With BEEF-vdW, we obtain for tetragonal In3ZrSiTe (P4/nmm) (compare: mixture) a formation energy in BEEF-vdW of -0.372 eV per atom, a spread of the formation energy over BEEF-vdW's ensemble of 0.071 eV per atom, a spread of the energy above the mixture of its competing phases of 36 meV per atom and a share of the ensemble in which it lies below the mixture of its competing phases of 7 %. With BEEF-vdW, we obtain for orthorhombic In2NiSr (Cmcm) (compare: mixture) a formation energy in BEEF-vdW of -0.337 eV per atom, a spread of the formation energy over BEEF-vdW's ensemble of 0.082 eV per atom, a spread of the energy above the mixture of its competing phases of 25 meV per atom and a share of the ensemble in which it lies below the mixture of its competing phases of 57 %. Calculations on tetragonal AgPd2H2 (I4/mmm) (compare: mixture) with BEEF-vdW yield a formation energy in BEEF-vdW of 0.022 eV per atom, a spread of the formation energy over BEEF-vdW's ensemble of 0.039 eV per atom, a spread of the energy above the mixture of its competing phases of 39 meV per atom and a share of the ensemble in which it lies below the mixture of its competing phases of 28 %. Calculations on BaRuBH (P4/nmm) (compare: mixture) with BEEF-vdW yield a formation energy in BEEF-vdW of -0.353 eV per atom, a spread of the formation energy over BEEF-vdW's ensemble of 0.113 eV per atom, a spread of the energy above the mixture of its competing phases of 8 meV per atom and a share of the ensemble in which it lies below the mixture of its competing phases of 0.0 %. Calculations on monoclinic LuCBr (C2/m) (compare: mixture) with BEEF-vdW yield a formation energy in BEEF-vdW of -1.021 eV per atom, a spread of the formation energy over BEEF-vdW's ensemble of 0.111 eV per atom, a spread of the energy above the mixture of its competing phases of 23 meV per atom and a share of the ensemble in which it lies below the mixture of its competing phases of 0.0 %. With BEEF-vdW, we obtain for cubic YB6 (Pm-3m) (compare: mixture) a formation energy in BEEF-vdW of -0.397 eV per atom, a spread of the formation energy over BEEF-vdW's ensemble of 0.061 eV per atom, a spread of the energy above the mixture of its competing phases of 39 meV per atom and a share of the ensemble in which it lies below the mixture of its competing phases of 13 %. With BEEF-vdW, we obtain for cubic antiperovskite Li3OCl (compare: mixture) a formation energy in BEEF-vdW of -1.906 eV per atom, a spread of the formation energy over BEEF-vdW's ensemble of 0.234 eV per atom, a spread of the energy above the mixture of its competing phases of 20 meV per atom and a share of the ensemble in which it lies below the mixture of its competing phases of 18 %. With BEEF-vdW, we obtain for hexagonal Be2ZrH (P-6m2) (compare: mixture) a formation energy in BEEF-vdW of -0.251 eV per atom, a spread of the formation energy over BEEF-vdW's ensemble of 0.035 eV per atom, a spread of the energy above the mixture of its competing phases of 21 meV per atom and a share of the ensemble in which it lies below the mixture of its competing phases of 0.0 %. With BEEF-vdW, we obtain for orthorhombic MoTiB4 (Immm) (compare: mixture) a formation energy in BEEF-vdW of -0.721 eV per atom, a spread of the formation energy over BEEF-vdW's ensemble of 0.106 eV per atom, a spread of the energy above the mixture of its competing phases of 19 meV per atom and a share of the ensemble in which it lies below the mixture of its competing phases of 6 %. With BEEF-vdW, we obtain for monoclinic CuLa2 (C2/m) (compare: structure) a formation energy in BEEF-vdW of -0.102 eV per atom, a spread of the formation energy over BEEF-vdW's ensemble of 0.052 eV per atom, a spread of the energy above the lower structure in its try's report of 18 meV per atom and a share of the ensemble in which it lies below the lower structure in its try's report of 7 %. With BEEF-vdW, we obtain for cubic perovskite CaRbH3 (compare: mixture) a formation energy in BEEF-vdW of -0.438 eV per atom, a spread of the formation energy over BEEF-vdW's ensemble of 0.149 eV per atom, a spread of the energy above the mixture of its competing phases of 17 meV per atom and a share of the ensemble in which it lies below the mixture of its competing phases of 63 %. Calculations on hexagonal In2Sr (P63/mmc) (compare: elements) with BEEF-vdW yield a formation energy in BEEF-vdW of -0.441 eV per atom and a spread of the formation energy over BEEF-vdW's ensemble of 0.101 eV per atom. Calculations on tetragonal Ru2BaSb2 (I4/mmm) (compare: mixture) with BEEF-vdW yield a formation energy in BEEF-vdW of -0.417 eV per atom, a spread of the formation energy over BEEF-vdW's ensemble of 0.101 eV per atom, a spread of the energy above the mixture of its competing phases of 59 meV per atom and a share of the ensemble in which it lies below the mixture of its competing phases of 18 %. Calculations on tetragonal InMgN (P4/nmm) (compare: mixture) with BEEF-vdW yield a formation energy in BEEF-vdW of -0.340 eV per atom, a spread of the formation energy over BEEF-vdW's ensemble of 0.208 eV per atom, a spread of the energy above the mixture of its competing phases of 34 meV per atom and a share of the ensemble in which it lies below the mixture of its competing phases of 21 %. With BEEF-vdW, we obtain for rhombohedral Zr2B2C (R-3m) (compare: mixture) a formation energy in BEEF-vdW of -0.922 eV per atom, a spread of the formation energy over BEEF-vdW's ensemble of 0.122 eV per atom, a spread of the energy above the mixture of its competing phases of 17 meV per atom and a share of the ensemble in which it lies below the mixture of its competing phases of 3 %. Measurements on PdZr (Cm) find a formation enthalpy of -0.6353 eV/atom (high-temperature mixing calorimetry at 1400 K). With BEEF-vdW, we obtain for CsCl-type PdZr (compare: structure) a formation energy in BEEF-vdW of -0.555 eV per atom, a spread of the formation energy over BEEF-vdW's ensemble of 0.084 eV per atom, a spread of the energy above the lower structure in its try's report of 34 meV per atom and a share of the ensemble in which it lies below the lower structure in its try's report of 8 %.